Crystal & Space group & Case & Functional & Average volume per atom [Å3/atom] & measured \\
\hline
Cs2CdTcBr6 & Fm-3m & - & r2SCAN & 34.1 & - \\
RbNbO3 & R3m & - & r2SCAN+U & 13.7 & RbNbO3 (P-1): volume 17.27 Å³/atom (diffraction) \\
K$_{3}$Cr$_{4}$F$_{12}$ & R$\bar{3}$m, No. 166 & - & r2SCAN+U & 14.4 & - \\
CaCrO3 & Pnma & - & r2SCAN+U & 10.5 & - \\
Hf$_{5}$Ir$_{3}$ & P6$_{3}$/mcm, No. 193 & - & r2SCAN & 18.8 & - \\
LiBe2AlO4 & P-3m1 & - & r2SCAN & 7.5 & - \\
Cu$_{5}$Co$_{2}$O$_{7}$ & C2/m, No. 12 & - & r2SCAN+U & 10.2 & - \\
RbCuF$_{2}$ & Pa$\bar{3}$, No. 205 & NM calculation & r2SCAN & 21.3 & - \\
LiLuO$_{2}$ & P2/m, No. 10 & - & HSE06 & 12.6 & - \\
LuBeAlC$_{2}$ & P3m1, No. 156 & - & r2SCAN & 11.1 & - \\
Lu$_{2}$Ni$_{3}$Si & P6$_{3}$/mmc, No. 194 & - & r2SCAN & 14.6 & - \\
SrPa2O6 & Immm & - & r2SCAN & 13.6 & - \\